crystal; symmetry; system; theory; remark; calculated band gap [eV]; lab value
Au7In2Ga2; C2/m; -1.5% biaxial strain in the (001) plane; DFT (PBEsol); -; 0.00; -
ZrVSi; No. 189; cell parameters taken from ZrTiSi; HSE06 hybrid DFT; -; 0.00; -
InAl5NSb5; No. 156; -; HSE06 hybrid DFT; -; 0.00; -
ordered Sr0.5Ca0.5O; No. 166; -; HSE06 hybrid DFT; -; 4.93; -
InGaSe2Te; No. 8; -; HSEsol; -; 0.00; -
Sc2TaNbN4O2; No. 6; -; HSE06 hybrid DFT; -; 3.34; -
BaTaO3; Pm-3m; -; HSE06 hybrid DFT; -; 0.00; -
Mg6BiSbN; No. 216; (001) in-plane biaxial strain of +1%; DFT (PBEsol); -; 0.00; -
Nb6Fe7; No. 166; under an applied pressure of 8 GPa; HISS; -; 0.00; -
C18H12N2S2; No. 2; -; DFT-LDA; -; 0.36; -
CoAg2Cu2; I4/mmm; +1% biaxial strain in the (001) plane; r2SCAN meta-GGA; -; 0.00; -
Ca4CoNi3Ga8; No. 8; cell parameters taken from Ba4CoNi3Ga8; HSEsol; -; 0.00; -
CoCuAl2; No. 123; -; DFT-LDA; -; 0.00; -
monoclinic Cu2SiS3; -; under an applied pressure of 10 GPa; HSE06 hybrid DFT; -; 2.57; Cu2SiS3 (Cc) at ambient pressure: band gap = 2.56 eV (powder)
Rb3RhO4; No. 139; -; PBEsol+DMFT; -; 0.00; -
Sc4O3; No. 139; -; revTPSS; -; 0.00; -
Li2MgSiS4; I-4; +1% biaxial strain in the (001) plane; B1WC; -; 4.44; -
CoPdB2; P21/c; +2% uniaxial strain along [010], other dimensions held; DFT (PBEsol); -; 0.00; -
C28H30O2S2; P-1; at 4 GPa; HSE06+D3(BJ); -; 1.13; -
Al7PSb6; I-4m2; +1% uniaxial strain along [100]; DFT (PBEsol); -; 0.72; -
Cd2Hg4Se3S3; No. 1; -; M06-SX; -; 0.77; -
InAlN2; P-4m2; at 2 GPa; DFT (PBEsol); -; 1.16; Al0.5In0.5N (alloy, wurtzite, P63mc): optical gap = 2.56 eV (film, sputtered on sapphire, degenerate n-type 10^20-10^21 cm-3, Burstein-Moss shifted)
CoCu2Al4; No. 12; (001)-plane biaxial strain: +3%, cell clamped out of plane; HSE06 hybrid DFT; -; 0.00; -
MgMn3Hg2Te6; No. 5; cell parameters taken from MgCd3Hg2Te6; DFT (PBEsol); doubtful: the gap is so narrow that the bands may be crossed or inverted; 0.08; -
rock-salt RbF; -; uniaxial strain ε = +1% along [001]; GW (G0W0@PBE); -; 9.04; unstrained RbF (rock salt, Fm-3m): band gap = 10.3 eV (mostly low-temperature values)
ordered Si0.5Sn0.5; No. 82; (001) in-plane biaxial strain of -0.8%; GLLB-SC; -; 0.79; -
L12 Fe3Ga; Pm-3m; -; MN15-L; -; 0.00; -
Li8Ag; No. 139; -; AM05; -; 0.00; -
C18H10F3NO6S4; P-1; at 1 GPa; PBE0; -; 2.43; -
HgZn4S3Se2; No. 44; -; HSE06 hybrid DFT; -; 1.83; -
CrRh2Se4; No. 12; ↑↑ spin arrangement; HSE06 hybrid DFT; -; 0.00; -
Ta6CrMo5; No. 71; -; DFT (PBEsol); -; 0.00; -